DFT results

wurtzite CdSe (P63mc)
functional: PBE
C13: 31.18 GPa
C33: 74.94 GPa
C44: 12.86 GPa
Poisson's ratio from the Hill-averaged bulk and shear moduli: 0.352
vL (polycrystal): 3.486 km s⁻¹
polycrystalline transverse sound velocity: 1.666 km s⁻¹
measured: C13 39.26 GPa (single crystal, 300 K), C33 84.51 GPa (wurtzite, single crystal, 298 K, adiabatic), C44 13.2 GPa, Poisson's ratio 0.37, longitudinal speed of sound 3.86 km/s (300 K), transverse speed of sound 1.59 km/s

AgS3Ta (R3c)
functional: PBE
C13: 46.75 GPa
C33: 87.06 GPa
C44: 12.42 GPa
Poisson's ratio from the Hill-averaged bulk and shear moduli: 0.377
vL (polycrystal): 3.868 km s⁻¹
polycrystalline transverse sound velocity: 1.716 km s⁻¹

BiSbSe3 (R3m)
functional: r²SCAN+D3(BJ)
C13: 19.65 GPa
C33: 37.40 GPa
C44: 19.61 GPa
Poisson's ratio from the Hill-averaged bulk and shear moduli: 0.243

NNbTa (P3m1)
functional: PBE
C13: 193.6 GPa
C33: 416.8 GPa
C44: 112.9 GPa
orientationally averaged unscreened plasma frequency: 5.845 eV
basal-plane Drude plasma energy ħω_p: 5.613 eV
ωp ∥ c: 6.284 eV

tetragonal NbRu
functional: PBEsol
C13: 211.4 GPa
C33: 341.4 GPa
C44: 54.50 GPa
Poisson's ratio from the Hill-averaged bulk and shear moduli: 0.395
vL (polycrystal): 5.650 km s⁻¹
polycrystalline transverse sound velocity: 2.357 km s⁻¹

IK3S (R3)
functional: r²SCAN+D4
C13: 9.79 GPa
C33: 15.80 GPa
C44: 8.29 GPa
Poisson's ratio from the Hill-averaged bulk and shear moduli: 0.305
vL (polycrystal): 3.003 km s⁻¹
polycrystalline transverse sound velocity: 1.592 km s⁻¹

Ru
functional: PBEsol
C13: 187.8 GPa
C33: 714.2 GPa
C44: 207.9 GPa
Poisson's ratio from the Hill-averaged bulk and shear moduli: 0.238
vL (polycrystal): 7.116 km s⁻¹
polycrystalline transverse sound velocity: 4.172 km s⁻¹
measured: C13 167.4 GPa (hexagonal, single crystal, 293 K, ultrasonic), C33 624 GPa, C44 181 GPa, Poisson's ratio 0.25 (hcp), longitudinal speed of sound 6530 m/s, or 6.53 km/s (hcp, 293 K), transverse speed of sound 3740 m/s (hcp)

Al2InP2Sb (P3m1)
functional: PBE
C13: 31.65 GPa
C33: 123.6 GPa
C44: 28.77 GPa
Poisson's ratio from the Hill-averaged bulk and shear moduli: 0.267
HV (empirical estimate): 5.067 GPa
vL (polycrystal): 5.260 km s⁻¹